Computed values

KTaO$_3$ (potassium metatantalate) (space group Pm$\bar{3}$m), shear strain of +2.4% between the [001] and [110] directions | rev-vdW-DF2 (remark: without LO-TO splitting) | ω$_{max}$(Γ): 541 1/cm [experiment: unstrained KTaO3 (Pm-3m): highest zone-centre phonon = 543 cm⁻¹ (powder, 300 K, infrared reflectivity)]
MgGa$_2$Si$_2$ (space group I4/mmm) | GGA-PBEsol (remark: without LO-TO splitting) | ω$_{max}$(Γ): 278 1/cm
CsNaSe (space group P4/nmm), fixed RbNaSe cell | GGA-PBEsol (remark: without LO-TO splitting) | ω$_{max}$(Γ): 204 1/cm
Cd$_4$MgSeTe$_4$ (space group I$\bar{4}$m2) | GGA-PBEsol (remark: without LO-TO splitting) | ω$_{max}$(Γ): 272 1/cm
Ga2Al2N3Sb (space group Amm2) | GGA-PBEsol (remark: without LO-TO splitting) | ω$_{max}$(Γ): 713 1/cm
NaMoCl6 (space group R-3), +1% uniaxial strain along [0001] | r²SCAN (remark: without LO-TO splitting) | ω$_{max}$(Γ): 360 1/cm
Ga$_4$NAs$_2$Sb (space group I$\bar{4}$) | r²SCAN (remark: without LO-TO splitting) | ω$_{max}$(Γ): 512 1/cm
Ta$_3$B$_2$S (space group P6$_3$/mmc) | GGA-PBEsol (remark: without LO-TO splitting) | ω$_{max}$(Γ): 678 1/cm
RbNaHgF$_6$ (space group P312) | LDA (remark: doubtful: a missing or small moment may come from starting with too little spin, or none; without LO-TO splitting) | ω$_{max}$(Γ): 455 1/cm
Hg$_3$Zn$_4$S$_7$ (space group I$\bar{4}$m2) | PET-OMAD-S (machine-learned potential) (remark: without LO-TO splitting) | ω$_{max}$(Γ): 309 1/cm
SrPdIrGe$_2$ (space group I$\bar{4}$m2) | GGA-PBEsol (remark: without LO-TO splitting) | ω$_{max}$(Γ): 226 1/cm
ZrSnO$_4$ (space group P2$_1$/c) | PET-OMAD-S (machine-learned potential) (remark: without LO-TO splitting) | ω$_{max}$(Γ): 733 1/cm
Ra2LaMoO6 (space group Fm-3m), -1.5% biaxial strain in the (001) plane, other dimensions held | r²SCAN (remark: without LO-TO splitting) | ω$_{max}$(Γ): 786 1/cm
Pt$_5$Ga (space group Cmmm) | PET-OMAD-S (machine-learned potential) (remark: without LO-TO splitting) | ω$_{max}$(Γ): 192 1/cm
Zn$_6$ZrO$_8$ (space group Fm$\bar{3}$m) | MACE-MPA-0 (machine-learned potential) (remark: without LO-TO splitting) | ω$_{max}$(Γ): 605 1/cm
Cu$_2$GeTe$_3$ (copper germanium telluride) (space group Imm2), -2.25% [001] uniaxial strain | r²SCAN (remark: without LO-TO splitting) | ω$_{max}$(Γ): 220 1/cm